Formula & Symmetry & System & Theory & Remark & Result & experiment \\
\hline
EuPO4 & P21/c & - & revPBE, Reuss's bound, as under hydrostatic pressure & - & bulk modulus K 76 GPa & bulk modulus 127 GPa (polycrystal) \\
AuBe5-type ZrNi5 & - & - & PBE+D3 & - & cell volume per atom 12.2 A^3/atom & - \\
cubic Laves phase YFe2 & - & - & PET-OMATPES (a learned potential that was trained on r2SCAN), at its own relaxed structure and not DFT's & - & enthalpy of formation 0.03 eV atom⁻¹ & - \\
tetragonal Na2MnGe2Se6 & I4/mcm, tetragonal & - & PBE+U & - & cell volume per atom 28.1 A^3/atom & volume 26.19 Å³/atom (153 K, diffraction) \\
YAg & Pm-3m & - & revTPSS & - & cell parameter a 3.602 Å & a = 3.619 Å (300 K) \\
2H-GaS & - & - & HSE06+D3 & - & static dielectric constant κ 8.0 & static permittivity 8.63 (average over crystal directions) \\
orthorhombic Ba4Ru3O10 & Cmce, orthorhombic & - & MS2 & - & theoretical electronic band gap 0.17 eV & - \\
spinel ZnCr2Se4 & - & - & PBEsol & - & site-resolved spin magnetic moment of Cr 2.69 Bohr magnetons & ordered moment 3 μB (for Cr, 4.2 K) \\
zinc-blende CuCl & F-43m, cubic & geometry optimized with r2SCAN & PBE0 & - & theoretical direct gap Eg^dir 3.12 eV & band gap 3.35 eV (bulk) \\
α-Bi2O3 & P21/c, monoclinic & - & HSE06+D3 & - & enthalpy of formation -1.18 eV atom⁻¹ & formation enthalpy -574 kJ/mol (monoclinic, 298 K) \\
Ti5Ge3 & P63/mcm & - & RPBE & - & net magnetic moment μ 0.00 Bohr magnetons per atom & - \\
3C-AlN & - & - & r2SCAN+rVV10 & without LO-TO splitting & highest-frequency Γ mode without LO–TO splitting 667 cm^-1 & AlN (F-43m): highest zone-centre phonon 646 cm⁻¹ (film, infrared spectroscopic ellipsometry) \\
tiemannite (HgSe) & - & - & LAK & - & c33 52.9 GPa; c44 20.6 GPa; c66 20.6 GPa & C44 23.07 GPa (0 K, 10 MHz ultrasonic pulse-echo) \\
LaNiO2 & P4/mmm & - & HSE06 & - & c33 269 GPa; c44 40.7 GPa; c66 93.8 GPa & - \\
andradite (Ca3Fe2Si3O12) & - & - & revPBE & - & theoretical direct gap Eg^dir 1.10 eV & - \\
hexagonal Sc5Sn3 & P63/mcm, hexagonal & - & BLYP & - & cell volume per atom 24.5 A^3/atom & volume 22.85 Å³/atom (diffraction) \\
AuCu3-type LuPt3 & - & - & r2SCAN+D3 & - & cell parameter a 4.031 Å & a = 4.027 Å (X-ray powder diffraction) \\
L10 FePt & P4/mmm, tetragonal & - & optB88-vdW & - & site-resolved spin magnetic moment of Fe 2.94 Bohr magnetons; site-resolved spin magnetic moment of Pt 0.37 Bohr magnetons & ordered moment 2.8 μB (for Fe, by neutron diffraction, on a bulk sample) \\
Na2Ga2GeS6 & Fdd2 & - & HSE06 & - & cell parameter a 12.555 Å; cell parameter along the b axis 22.757 Å; c 7.435 Å & a = 12.405, b = 22.73, c = 7.274 Å (293 K, diffraction, on the paper's own axes) \\
cubic YbTe & Fm-3m, cubic & - & r2SCAN+rVV10 & - & enthalpy of formation -1.84 eV atom⁻¹ & - \\
CoSb3 & Im-3 & - & OFR2 & - & speed of sound for longitudinal waves 4.87 km s⁻¹; vT 2.91 km s⁻¹; Debye temperature (ΘD) 337 K & longitudinal speed of sound 4.59 km/s (skutterudite, 298 K, 99.5% dense), transverse speed of sound 2.64 km/s, Debye temperature 319 K (skutterudite, 298 K, from elastic constants, 95% dense) \\
rutile ZnF2 & P42/mnm, tetragonal & - & r2SCAN0 & - & enthalpy of formation -2.73 eV atom⁻¹ & formation enthalpy -764.4 kJ/mol (298 K, fluorine bomb calorimetry) \\
hexagonal RbSc(SeO3)2 & P63mc, hexagonal & - & PBE & - & enthalpy of formation -1.75 eV atom⁻¹ & - \\
orthorhombic Bi2ZnB2O7 & Pba2, orthorhombic & - & r2SCAN+rVV10 & - & cell volume per atom 12.0 A^3/atom & volume 12.13 Å³/atom (293 K, diffraction) \\
L12 FeNi3 & Pm-3m & - & r2SCAN0 & - & c33 260 GPa; c44 154 GPa; c66 154 GPa & C44 123 GPa (rectangular parallelepiped resonance) \\
CsCl-type TmAu & - & - & rVV10 & - & cell parameter a 3.576 Å & a = 3.516 Å (CsCl type, 298 K) \\
β-MnS & F-43m, cubic & - & PBE & - & TO phonon frequency at Γ 284 cm^-1 & - \\
anatase TiO2 & - & - & r2SCAN+D4 & - & theoretical direct gap Eg^dir 2.88 eV & smallest direct gap 3.5 eV (anatase) \\
KTP-type RbTiO(PO4) & - & - & r2SCANh & - & theoretical electronic band gap 4.51 eV & optical gap 3.22 eV (along c, polarized transmission) \\
monoclinic Bi3O4Cl & C2/c, monoclinic & geometry optimized with r2SCAN & CAM-B3LYP & - & theoretical electronic band gap 6.49 eV & optical gap 2.79 eV (at an unstated temperature, on a powder) \\
tetragonal ScAg2 & I4/mmm, tetragonal & - & r2SCAN+rVV10 & - & E_coh 3.81 eV atom⁻¹ & - \\
orthorhombic FeSi2 & Cmce, orthorhombic & - & optB88-vdW & - & theoretical electronic band gap 0.59 eV & band gap 0.85 eV (β, direct) \\